Simulation summary

[GGA-PBE] silver sesquioxide (Fdd2, no. 43), +1.6% [001] uniaxial strain: lattice constant a = 10.55 angstrom, b-axis lattice constant = 12.89 angstrom, unit-cell parameter c = 3.912 angstrom, ρ_calc = 6.587 g/cm^3, average nearest-neighbor distance = 2.002 angstrom, distance from silver to the closest atom in its first coordination shell = 1.980 angstrom [experimental value: Ag2O3 (Fdd2): a = 10.49, b = 12.869, c = 3.664 Å (diffraction, on the paper's own axes); unstrained Ag2O3 (Fdd2): density 7.084 g/cm³]
[GGA-PBE] RuNiGe₂ (P2₁, no. 4), (010)-plane biaxial strain: +1.5%: lattice constant a = 4.827 angstrom, b-axis lattice constant = 4.757 angstrom, unit-cell parameter c = 4.884 angstrom, ρ_calc = 9.032 g/cm^3, average nearest-neighbor distance = 2.458 angstrom, distance from ruthenium to the closest atom in its first coordination shell = 2.476 angstrom
[GGA-PBE] ordered Ge₀.₄Si₀.₆C (P3m1, no. 156): lattice constant a = 3.159 angstrom, unit-cell parameter c = 12.94 angstrom, ρ_calc = 4.300 g/cm^3, average nearest-neighbor distance = 1.919 angstrom, distance from germanium to the closest atom in its first coordination shell = 1.951 angstrom, maximum first-shell Ge–neighbour separation r_max = 2.010 angstrom
[GGA-PBE] Mn₃CuZn₄ (Im3̄m, no. 229), (111)-plane biaxial strain: -1%: lattice constant a = 5.974 angstrom, ρ_calc = 7.633 g/cm^3, average nearest-neighbor distance = 2.579 angstrom, distance from zinc to the closest atom in its first coordination shell = 2.579 angstrom, maximum first-shell Zn–neighbour separation r_max = 2.608 angstrom
[GGA-PBE] BaHfO₂F₂ (R3m, no. 160), pressure: 3 GPa: lattice constant a = 3.850 angstrom, unit-cell parameter c = 20.36 angstrom, ρ_calc = 7.354 g/cm^3, average nearest-neighbor distance = 2.200 angstrom, distance from fluorine to the closest atom in its first coordination shell = 2.219 angstrom, maximum first-shell F–neighbour separation r_max = 2.882 angstrom
[r²SCAN] SnSi5Ge6 (Pm), -0.8% uniaxial strain along [100]: lattice constant a = 6.853 angstrom, b-axis lattice constant = 3.992 angstrom, unit-cell parameter c = 9.778 angstrom, ρ_calc = 4.314 g/cm^3, average nearest-neighbor distance = 2.408 angstrom, distance from silicon to the closest atom in its first coordination shell = 2.355 angstrom
[DFT-LDA] ordered Sn₀.₅Ge₀.₁Si₀.₄ (Imm2, no. 44), (001)-plane biaxial strain: -2%: lattice constant a = 4.146 angstrom, b-axis lattice constant = 20.60 angstrom, unit-cell parameter c = 6.076 angstrom, ρ_calc = 4.984 g/cm^3, average nearest-neighbor distance = 2.505 angstrom, distance from tin to the closest atom in its first coordination shell = 2.553 angstrom
[r²SCAN] ordered Sc₀.₅Al₀.₅N (Cm, no. 8), (010)-plane biaxial strain: -0.5%: lattice constant a = 17.45 angstrom, b-axis lattice constant = 3.330 angstrom, unit-cell parameter c = 5.034 angstrom, ρ_calc = 3.406 g/cm^3, average nearest-neighbor distance = 1.931 angstrom, distance from aluminum to the closest atom in its first coordination shell = 1.850 angstrom
[r²SCAN] ordered Mg₀.₅Cd₀.₅Sn₀.₅Ge₀.₅O₃ (R3, no. 146): lattice constant a = 5.247 angstrom, unit-cell parameter c = 13.79 angstrom, ρ_calc = 6.424 g/cm^3, average nearest-neighbor distance = 1.969 angstrom, distance from oxygen to the closest atom in its first coordination shell = 1.891 angstrom, maximum first-shell O–neighbour separation r_max = 2.056 angstrom
[GGA-PBE] CuGe₂N₃ (Cmc2₁, no. 36), (001)-plane biaxial strain: -0.8%: lattice constant a = 9.537 angstrom, b-axis lattice constant = 5.510 angstrom, unit-cell parameter c = 5.265 angstrom, ρ_calc = 6.022 g/cm^3, average nearest-neighbor distance = 1.891 angstrom, distance from copper to the closest atom in its first coordination shell = 2.030 angstrom
[GGA-PBE] MgCdGa4O8 (F-43m): lattice constant a = 8.616 angstrom, ρ_calc = 5.646 g/cm^3, average nearest-neighbor distance = 2.032 angstrom, distance from magnesium to the closest atom in its first coordination shell = 2.038 angstrom, maximum first-shell Mg–neighbour separation r_max = 2.038 angstrom
[r²SCAN] ordered Hf₀.₂₅Ti₀.₇₅O₂ (P2, no. 3), (001)-plane biaxial strain: +3%: lattice constant a = 4.780 angstrom, b-axis lattice constant = 5.733 angstrom, unit-cell parameter c = 4.857 angstrom, ρ_calc = 5.616 g/cm^3, average nearest-neighbor distance = 1.907 angstrom, distance from oxygen to the closest atom in its first coordination shell = 1.869 angstrom